Computed values

Crystal, Space group, Case, measured, Theory, Result
CuBiSCl2, Cmcm, "Sn substituting for Bi, 16.7% Sn", "undoped CuBiSCl2 (orthorhombic Cmcm): band gap 1.25 eV (powder, UV-vis-NIR diffuse reflectance)", PBE+D3(BJ), calculated largest spacing between adjacent energy levels near the Fermi level 0.839 eV; calculated HOMO-LUMO gap 0.000 eV
ZrHf2Se6, -, freestanding sheet, -, WC, ionisation energy 5.69 eV